1. SnSb2Te4, two-dimensional (2D) nanosheet: RPBE ionization potential 4.67 eV
2. LaYO3 (space group P3m1, trigonal), (11-20) facet, 7.6 Å thick layer: PBE0@PBE ionization potential 5.74 eV
3. InN (space group F-43m), (110) surface, 14.1 Å film: PBE+D3 ionization potential 5.18 eV
4. BaLaGaO4 (space group I4mm), (100) surface, 7.9 Å film: optB88-vdW ionization potential 4.44 eV
5. NaCl-type BaO, (110) facet, 9.9 Å thick layer: PBE+D4 ionization potential 2.62 eV; vs observed: BaO (Fm-3m): ionisation energy 5 eV (photoemission threshold)
6. In5GaSe6, sheet: PBE0@PBE (remark: doubtful) ionization potential 6.82 eV
7. Ga3AlAs2P2 (space group Cm, monoclinic), (010) facet, 3.9 Å thick layer: r²SCAN ionization potential 5.75 eV
8. TiSn2S6, Hf dopant on a Sn site in a sheet, 1/6 substitution: HSE (remark: doubtful: the step to a band edge, which was taken from another method's bands, may not hold here) ionization potential 7.08 eV
9. zincblende Si0.5Ge0.5 (space group F-43m, cubic), (110) facet, H-terminated 5.9 Å slab: HSE06@PBE ionization potential 5.05 eV
10. Ge2CO2 (space group I-4m2), sheet, 4 layers: HSE ionization potential 8.40 eV
11. Ga3P2As (space group P3m1, trigonal), (11-20) facet, 5.8 Å thick layer: GGA-PBE ionization potential 5.26 eV
12. Cd2AsCl (space group P3m1), (11-20) surface, 8.9 Å film: HSE ionization potential 5.53 eV
13. wurtzite AlAs, (11-20) facet, 10.0 Å thick layer: GGA-PBEsol ionization potential 5.47 eV; vs observed: AlAs (F-43m): ionisation energy 6 eV
14. BaLa2ZrO6 (space group P2_1/c, monoclinic), (001) facet, 9.0 Å thick layer: HSE06@PBE ionization potential 5.42 eV
15. ZnInAlO4 (space group R3m), (11-20) surface, 6.6 Å film: HSE ionization potential 7.20 eV
16. InGaAsSb (space group P3m1, trigonal), (11-20) facet, 4.3 Å thick layer: LDA ionization potential 5.39 eV
17. stishovite (SiO2) (space group P42/mnm), (001) surface, 5.3 Å film: GGA-PBE ionization potential 7.85 eV; vs observed: SiO2 (amorphous): ionisation energy 9.4 eV
18. BeZn2SSe2 (space group P3m1, trigonal), (11-20) facet, 3.8 Å thick layer: HSE ionization potential 6.82 eV
19. ordered In0.5Ga0.5Sb (space group P3m1, trigonal), (11-20) facet, 8.9 Å thick layer: GGA-PBE ionization potential 4.72 eV
20. MgCd3S2Se2 (space group Cm, monoclinic), (010) facet, 10.5 Å thick layer: GGA-PBEsol ionization potential 5.89 eV
21. CsPbBr3 (space group Pnma, orthorhombic), (010) facet, 4.5 Å thick layer: LDA ionization potential 6.11 eV; vs observed: CsPbBr3 (Pnma): ionisation energy 5.8 eV (film)
22. ordered GaTe0.5S0.5, two-dimensional (2D) nanosheet: LDA (remark: doubtful) ionization potential 5.62 eV
23. rocksalt MgS (space group Fm-3m, cubic), (001) facet, 13.1 Å thick layer: GGA-PBE ionization potential 5.52 eV
24. Sc2AlN3 (space group Cmc2_1, orthorhombic), (100) facet, 16.0 Å thick layer: LDA ionization potential 3.02 eV